First-principles data

Crystal & Symmetry & System & measured & Theory & Remark & Result \\
\hline
TiO2 & P3221 & -1.6% biaxial strain in the (0001) plane & unstrained TiO2 (α): density 4.14 g/cm³ & GGA-PBE & - & cell length a 5.664 angstrom; lattice parameter c 6.455 angstrom; mass per unit volume 2.219 g cm⁻³; mean nearest-neighbour distance 1.818 angstrom; minimum first-shell coordination distance d_min of Ti 1.818 angstrom; longest Ti bond length in the first coordination shell 1.818 angstrom \\
HfO4Si & P312 & - & - & HSE06@PBE & - & calculated minimum direct energy gap 6.381 eV \\
ordered W0.5Mo0.5Se2 & Pmma & - & - & rev-vdW-DF2 & doubtful & electron effective mass m* 0.67 m_0 \\
ordered Ga0.5Al0.5Sb & P-4m2 & - & - & GGA-PBEsol & - & cell length a 4.338 angstrom; lattice parameter c 6.121 angstrom; mass per unit volume 4.904 g cm⁻³; mean nearest-neighbour distance 2.653 angstrom \\
Al2BaO6Zr & Imm2 & - & - & r²SCAN & - & electron effective mass m* 1.54 m_0 \\
B2 RuTa & Pm-3m & - & - & GGA-PBEsol & - & calculated energy band gap 0.00 eV \\
N2VZr & Pmmn & - & - & LDA & - & magnetic moment 0.00 μB/atom \\
Cd3Mg3O8Zn2 & Pmm2 & - & - & r²SCAN & - & formation energy -1.94 eV/atom \\
MgLaTl & P-62m & +0.8% uniaxial strain along [11-20] & - & GGA-PBEsol & - & avg. transverse strain εT -0.206 % \\
GaMo & P213 & lattice fixed to that of MoSi & - & GGA-PBEsol & - & D(E) averaged from about 0.2 eV below to about 0.2 eV above EF 0.639 states/eV per atom \\
HfO6TiZr & P3m1 & - & - & vdW-DF-cx & - & directionally averaged hole effective mass (harmonic mean) 0.709 m_0 \\
CLi4SrTe & R3m & at p = 9 GPa & - & r²SCANh & - & calculated minimum direct energy gap 1.394 eV \\
wurtzite AsIn & - & - & AsIn (wurtzite, P63mc): band gap 0.48 eV (nanostructure, 10 K, polarized photocurrent spectroscopy) & r²SCAN & doubtful: the gap is so narrow that the bands may be crossed or inverted & calculated energy band gap 0.13 eV \\
AlBInN3 & P3m1 & - & - & MACE-MPA-0 (machine-learned potential) & - & volume 10.7 A^3/atom \\
ordered Mg0.5Zn0.5O & R-3m & -3% isotropic strain within the (0001) plane & - & GGA-PBEsol & - & cell length a 2.917 angstrom; lattice parameter c 14.90 angstrom; mass per unit volume 5.523 g cm⁻³; mean nearest-neighbour distance 2.080 angstrom; minimum first-shell coordination distance d_min of Zn 2.117 angstrom; longest Zn bond length in the first coordination shell 2.117 angstrom \\
PtSe10Sn4 & P-3m1 & uniaxially strained by +3% along [11-20], zero transverse strain & - & r²SCAN+rVV10 & - & E_strained − E_unstrained 7.926 meV per atom; σ_uniaxial (tensile > 0) 3.261 GPa \\